hexagonal DyH3O3: calculated and measured properties

### Lattice constant a
| source | value | notes |
|---|---|---|
| GGA-PBE | 6.385 Å | calculated |
| expt. | 6.25 Å | hexagonal |
| expt. | 6.28 Å | hexagonal |
| expt. | 6.26 Å | hexagonal |
| expt. | 6.286 Å | diffraction |

### Volume
| source | value | notes |
|---|---|---|
| r²SCAN | 8.53 Å³/atom | calculated |
| r2SCAN+rVV10 | 8.42 Å³/atom | calculated |
| PET-OMat-S (machine-learned potential) | 8.78 Å³/atom | calculated |
| r2SCANh | 8.5 Å³/atom | calculated |
| MACE-MPA-0 (machine-learned potential) | 8.839 Å³/atom | calculated |
| GGA-PBE | 8.965 Å³/atom | calculated |
| expt. | 8.74 Å³/atom | diffraction |

### Net moment
| source | value | notes |
|---|---|---|
| r²SCAN | 0.714 μB/atom | calculated |
| GGA-PBE | 0.714 μB/atom | calculated |
| expt. | 1.37 μB/atom | along c, by magnetisation measurements, on a single crystal |

### Density
| source | value | notes |
|---|---|---|
| r2SCAN+rVV10 | 6.01 g/cm³ | calculated |
| r²SCAN | 5.93 g/cm³ | calculated |
| GGA-PBE | 5.649 g/cm³ | calculated |
| r2SCANh | 5.96 g/cm³ | calculated |
| expt. | 5.86 g/cm³ | - |

### Highest zone-center phonon (calculated without LO-TO splitting)
| source | value | notes |
|---|---|---|
| r2SCANh | 3852 cm⁻¹ | calculated |
| r²SCAN | 3797 cm⁻¹ | calculated |
| expt. | 3600 cm⁻¹ | powder, Raman |

### Lattice constant c
| source | value | notes |
|---|---|---|
| GGA-PBE | 3.555 Å | calculated |
| expt. | 3.56 Å | hexagonal |
| expt. | 3.569 Å | hexagonal |